NiPt3S4 in Fmmm was studied in hybrid DFT (HSE06) (remark: doubtful: it includes the strain energy of another functional's geometry), where its E_form equals -0.6 eV per atom. Within hybrid DFT (HSE06), Ge4SnSTe4 in R-3m is found to have a calculated band-gap energy of 0.2 eV. Within MACE-MPA-0 (machine-learned potential), ErBaP2O8 in P-3m1 (remark: without LO-TO splitting) is found to have a maximum zone-center phonon frequency (no LO-TO splitting) of 957 cm⁻¹. Within mBJ, ordered Sn0.75Ge0.25O2 in Pmmm (-1% (010) biaxial strain) is found to have a harmonic mean of the directional hole effective masses of 1.963 mₑ. C4H5BrClN3 in P-1 (at 1.5 GPa) was studied in HLE17 (remark: doubtful), where its harmonic mean of the directional hole effective masses equals 1.814 mₑ. Within DFT-PBEsol, PbBPO5 in P3121 (+2.4% biaxial strain in the (10-10) plane) is found to have a calculated smallest direct gap of 4.322 eV. Within PET-OMAD-S+D3(BJ) (machine-learned potential), fcc Ar in Fm-3m is found to have a G_VRH of 1.84 GPa, a Hill-averaged Young's modulus of 4.08 GPa, a C11 of 3.28 GPa, a C12 of 0.95 GPa, a C44 of 2.50 GPa and a Voigt-Reuss-Hill Poisson ratio ν_VRH of 0.107. Measurements on Ar (Fm-3m) find a shear modulus of 1 GPa (solid, 76.8 K, Hill average of single-crystal elastic constants), a Young's modulus of 2.6 GPa (solid, 76.8 K, Hill average of single-crystal elastic constants), a C11 of 2.33 GPa (single crystal, 82 K, Brillouin scattering), a C12 of 1.37 GPa (solid, single crystal, 80 K), a C44 of 1.17 GPa (fcc, single crystal, 82 K, Brillouin scattering) and a Poisson's ratio of 0.25 (solid, 0 K, sonic). Within hybrid DFT (HSE06), PdCu4Mg3Zn in Fmm2 is found to have a calculated band-gap energy of 0.0 eV.